{"formula": "ZnSnSb2", "sg": "I-42d", "case": "Cr substituting for Sn, 1 in 8", "xc": "DFT-LDA", "remark": "doubtful: the run may have ended in a false, metastable or unconverged electronic or spin state", "total magnetization of the cell [Bohr magnetons]": 0.000, "maximum atom-resolved spin moment [Bohr magnetons]": 0.000}
{"formula": "Ni3Ru5", "sg": "P-6m2", "case": "(11-20) facet, d_slab = 6.6 Å", "xc": "GAM", "work function φ [eV]": 4.34}
{"formula": "Cu3TiHf", "sg": "P4/nmm", "case": "(100) facet, d_slab = 9.5 Å", "xc": "HSE06 hybrid DFT", "calculated energy band gap [eV]": 0.00}
{"formula": "MoTaSe4", "sg": "Pm", "xc": "HSE06+D3(BJ)", "DOS within ~0.2 eV of E_F [states/eV per atom]": 0.358}
{"formula": "Mg3RhCu2", "sg": "P4/mmm", "case": "(110) surface, 4.4 Å film", "xc": "HSE06 hybrid DFT", "calculated energy band gap [eV]": 0.00}
{"formula": "AgGe2As3", "sg": "Cc", "case": "(010) facet, d_slab = 12.2 Å", "xc": "HSE06 hybrid DFT", "surface energy γ [J/m^2]": 0.53}
{"formula": "NiCuV2", "sg": "C2/m", "xc": "N12", "remark": "doubtful: it includes the strain energy of another functional's geometry", "mixing enthalpy with respect to Pmma VNi and Pmma VCu [meV per atom]": 14.69}
{"formula": "Zn3Pt4Mn", "sg": "Pmmm", "xc": "r2SCAN meta-GGA", "average volume per atom [Å^3/atom]": 14.3}
{"formula": "Mo6WTa5", "sg": "Immm", "xc": "r2SCAN meta-GGA", "DOS within ~0.4 eV of E_F [states/eV per atom]": 0.599}
{"formula": "Al2GaAs3", "sg": "P63mc", "case": "(10-10) facet, d_slab = 6.9 Å", "xc": "GGA-PBEsol", "EA [eV]": 3.99}
{"formula": "IrCo3Fe2Ti6", "sg": "I4mm", "xc": "r2SCAN meta-GGA", "remark": "doubtful", "DOS within ~0.4 eV of E_F [states/eV per atom]": 0.558, "electron spin polarization in an energy window around E_F [%]": 50.92, "maximum atom-resolved spin moment [Bohr magnetons]": 1.571}
{"formula": "SnAuSb2", "sg": "I-42d", "xc": "r2SCAN meta-GGA", "lattice parameter a [Å]": 6.417, "length of lattice vector c [Å]": 12.60}
{"formula": "A15 triniobium germanide", "case": "Sb_{Nb} center, substituted fraction x = 1/24", "xc": "r²SCAN+SOC", "substitutional energy [eV]": 0.37}
{"formula": "Zn2Cd3S3Te2", "sg": "I-4m2", "case": "neutral Va_{Zn} center, 30-atom supercell, elemental reference states", "xc": "r²SCAN+rVV10", "formation enthalpy [eV]": 2.87}
{"formula": "TiVO4", "sg": "P21/m", "xc": "HISS", "total magnetic moment per atom [μ_B/atom]": 0.17}
{"formula": "Ga2Se3 (digallium triselenide)", "sg": "C2/m", "observed": "Ga2Se3 (Cc): volume 24.56 Å³/atom (diffraction)", "xc": "PET-MAD-S 1.6+D3(BJ) (machine-learned potential)", "average volume per atom [Å^3/atom]": 24.8}